Simulation summary

AgCuCdSnTe4 (space group #82) was studied in HSE06 hybrid DFT, where its computed band gap equals 0.61 eV. Within r2SCAN meta-GGA, Hf32BC32 (space group R3m) (no spin) is found to have a formation energy of -1.02 eV per atom. Experimentally, MgSiN2 (Pna21) has a band gap of 5.6 eV (wurtzite-type superstructure, orthorhombic, powder, X-ray absorption and emission spectroscopy). Within DD-RSH-CAM, orthorhombic MgSiN2 (atoms: as cut) is found to have a computed band gap by DD-RSH-CAM of 6.49 eV. WRh5 (space group #65) was studied in r2SCAN meta-GGA, where its shear modulus equals 161 GPa and its Young's modulus equals 407 GPa. Zr5Sb3 (space group P63/mcm) was studied in r²SCAN+rVV10, where its elongation of the equilibrium shape equals 1, its flatness of the equilibrium shape equals 1.11, its share of the equilibrium shape on its main form of face equals 28 %, its mean surface energy of the equilibrium shape equals 1.453 J/m², its formation energy of a 5 nm particle equals -0.544 eV per atom and its sphericity of the equilibrium shape equals 0.97. Within r2SCAN meta-GGA, CaYPt4Si4 (space group #99) is found to have a net magnetic moment of 0.00 μB per atom. The (101) surface of ScSe3 (space group P21/m) was studied in r²SCAN+rVV10, where its surface energy equals 0.36 J/m². Within r²SCAN+rVV10, CdZn2Te2S (space group Cmc21) is found to have a volume of 26.9 Å³ per atom. Within r2SCAN meta-GGA, the (010) face of Rb2LiAsO4 (space group #36) is found to have a surface energy of 0.21 J/m². Cd31MoSe32 (space group #221) was studied in r2SCAN meta-GGA, where its formation energy equals -0.65 eV per atom. The point defect Li_i in PbSnTe2 (space group #166) was studied in a hydrogen-like model (on r²SCAN+rVV10's band mass) (remark: a hydrogen-like estimate), where its defect's donor level, below the conduction-band bottom equals 0.00 eV and its defect's deepest level, from the nearer band edge equals 0.00 eV. Within r2SCAN meta-GGA, ordered HgTe0.8Se0.2 (space group #160) is found to have a volume of 34.3 Å³ per atom. Within r2SCAN meta-GGA, the (110) surface of LiTl7Ti8W8O40F8 (space group Cm) (remark: may be polar) is found to have a surface energy of 0.98 J/m². The (0001) face of Ho6OsO12 (space group #148) was studied in band alignment (HSE06, as a correction to r²SCAN+rVV10) (remark: 4f levels left out), where its limiting barrier from silicon by HSE06 equals -0.10 eV, its barrier for holes from silicon by HSE06 at the most stable face equals 0.31 eV and its barrier for electrons from silicon by HSE06 at the most stable face equals -0.10 eV. The (100) surface of La17FeSn6O36 (space group P1) was studied in r2SCAN meta-GGA (remark: may be polar), where its surface energy equals 0.78 J/m². The point defect N_O in K6CdO4 (space group #186) was studied in the study of a defect (r²SCAN+rVV10, against HSE06's band edges), where its defect's formation energy in mid-gap, under the growth that favours it equals 2.64 eV. Within r²SCAN+rVV10, Cd3GaSbTe3 (space group #160) is found to have a volume of 33.1 Å³ per atom. Within r2SCAN meta-GGA, Zn3Mo2O9 (space group P21/m) is found to have an elongation of the equilibrium shape of 1.07, a flatness of the equilibrium shape of 1.179, a share of the equilibrium shape on its main form of face of 30 %, a mean surface energy of the equilibrium shape of 0.49 J/m², a formation energy of a 5 nm particle of -1.863 eV per atom and a sphericity of the equilibrium shape of 0.86. LiYI4 (space group P2/c) was studied in an estimate of Ce³⁺'s light (r²SCAN+U ΔSCF and a learned potential's force constants), where its estimated Stokes shift of Ce³⁺ equals 0.12 eV and its estimated width of each of Ce³⁺'s two emission bands at 300 K equals 132 meV. Mg3Se2S (space group P-3m1) was studied in HSE06 hybrid DFT, where its computed band gap equals 2.79 eV. The (010) face of La7Ru3 (space group #62) was studied in r²SCAN+rVV10, where its surface energy equals 0.92 J/m². YZr4N (space group #15) was studied in r2SCAN meta-GGA, where its net magnetic moment equals 0.00 μB per atom. Ca2MgO3 (space group #164) was studied in HSE06 hybrid DFT, where its volume equals 12.2 Å³ per atom. La2NiAl6Si4 (space group #166) was studied in r2SCAN meta-GGA, where its shear modulus equals 53 GPa and its Young's modulus equals 131 GPa.